## HfTiAg2 [Pmm2], 3 + 3 superlattice
MACE-MPA-0 (machine-learned potential) results
bulk modulus: 121 GPa

## Al2 Ge1 La1 Zn1 [I4mm]
DFT-r2SCAN results
formation energy: -0.51 eV/atom

## Br4 Cl2 K2 Nb1 [C2/m]
PBEsol+DMFT results
largest lasting moment of a d shell in the paramagnet: 0.940 μB
largest instantaneous moment of a d shell: 1.646 μB

## MoSi2-type Au2Al [I4/mmm]
PBEsol+D3(BJ) results
density of states within about 0.4 eV of the Fermi level: 0.237 states/eV per atom

## Hg2Cd2S2TeSe [R3m], 1 + 1 superlattice
DFT-r2SCAN results
volume: 29.0 Å³/atom

## C1 Ga2 N1 Y6 [P4/mmm], SL with (m, n) = (2, 2)
DFT-PBEsol results
density of states within about 0.4 eV of the Fermi level: 0.338 states/eV per atom

## CdZn2Sb2 [P-3m1]
DFT-r2SCAN results
volume: 24.1 Å³/atom

## ordered Mo3Mg0.5Cd0.5 [Pm-3], SL with (m, n) = (1, 1)
PET-OMat-S (machine-learned potential) results
formation energy: 0.36 eV/atom

## rock-salt cadmium(II) oxide
DFT-PBEsol results
calculated band gap: 0.00 eV
measured: band gap 0.84 eV (100 K, thermoreflectance)

## ordered In0.5Ga0.5P [P3m1], SL with (m, n) = (3, 3)
DFT-PBEsol results
bulk modulus: 73 GPa

## Cu1 Pt3 Rh1 Ta1 [R3m]
WC results
calculated band gap: 0.00 eV

## Cr1 Ir1 [Pmma]
DFT-PBEsol results
density of states within about 0.4 eV of the Fermi level: 0.931 states/eV per atom

## As1 Li2 P1 S2 Se2 [Pm], SL with (m, n) = (3, 3)
DFT (LDA) results
formation energy: -0.67 eV/atom

## Hf1 In1 Zr6 [P-6m2]
WC results
remark: doubtful: it includes the strain energy of another functional's geometry
formation energy: -0.09 eV/atom

## titanium(IV) sulfide [R-3m]
DFT-HSE06 results
calculated band gap: 0.57 eV
measured: TiS2 (1T, P-3m1): band gap 0.17 eV

## Nb2SeS [Pmm2], 1 + 1 superlattice
DFT (LDA) results
volume: 15.9 Å³/atom